First-principles data

Within SCAN, La1 O1 S1 in Cmce is found to have a theoretical direct band gap of 2.423 eV.

Ti4B2SnPb in P2/m was studied in MACE-MPA-0 (machine-learned potential), where its incompressibility equals 104 GPa.

Within HSE06, CaOF in C2/m (+3.6% biaxial strain in the (001) plane, other dimensions held) (remark: doubtful) is found to have a hole eff. mass (directional harmonic avg.) of 6.088 m0.

Within r2SCAN, Mg1 Te2 Ti1 in P63/mmc is found to have a volume of 23.9 A^3/atom.

In the lab, PbCO3 (Pnma) at ambient pressure shows a volume of 13.54 Å³/atom (diffraction). PbCO3 in Pmmn (at 4 GPa) was studied in r2SCAN+rVV10, where its volume equals 11.4 A^3/atom.

Within MACE-MPA-0 (machine-learned potential), Bi2 O6 Pb1 in P-31m (remark: without LO-TO splitting) is found to have a highest Γ-point phonon frequency of 557 cm⁻¹.

Within PBEsol, Fe3 Pt2 in P63/mmc (remark: without LO-TO splitting) is found to have a highest Γ-point phonon frequency of 230 cm⁻¹.

Mo5 Ni2 in C2/m was studied in r2SCAN, where its density of states N(E) averaged over approximately E_F ± 0.2 eV equals 0.781 states/eV per atom.

Within PBEsol, Al5 In1 Sb6 in Pm (+1% biaxial strain in (001), no Poisson relaxation) is found to have an average nearest-neighbor distance of 2.690 Å, a shortest Sb–X distance (X in the first shell) of 2.665 Å and a distance from Sb to its farthest first-shell neighbor of 2.817 Å.

Co1 H6 K1 Pb1 in Cm was studied in HSE06 (remark: doubtful: it includes the strain energy of another functional's geometry), where its formation energy per atom equals -0.02 eV atom⁻¹.

Within PBEsol, famatinite Cu3SbS4 in I-42m (+0.5% uniaxial strain along [001]) is found to have a density of states N(E) averaged over approximately E_F ± 0.2 eV of 0.252 states/eV per atom, a strain energy per atom of 0.055 meV per atom and a uniaxial stress (tension positive) of 0.230 GPa.

Cr1 Ni2 Rh1 in P4/mmm was studied in PBEsol+SOC, where its magnetization M equals 0.36 μB per atom.

1T-SnSe2 was studied in rev-vdW-DF2, where its total energy with respect to the P21/c structure equals -83.75 meV per atom.

Within MACE-MPA-0 (machine-learned potential), Rh6 Zr7 in R-3m (remark: without LO-TO splitting) is found to have a highest Γ-point phonon frequency of 224 cm⁻¹.

In experiments on C10H24Cu2N4O8 (P-1) at ambient pressure, the volume is 8.57 Å³/atom (123 K, diffraction). C10H24Cu2N4O8 in P-1 (at 1 GPa) was studied in HSE06+D3(BJ) (remark: not the ground state), where its volume equals 8.0 A^3/atom.

Within PBEsol+D3(BJ), Ba1 F6 Sn1 in Fm-3m ((111) in-plane biaxial strain of +1.6%) is found to have a theoretical direct band gap of 5.829 eV.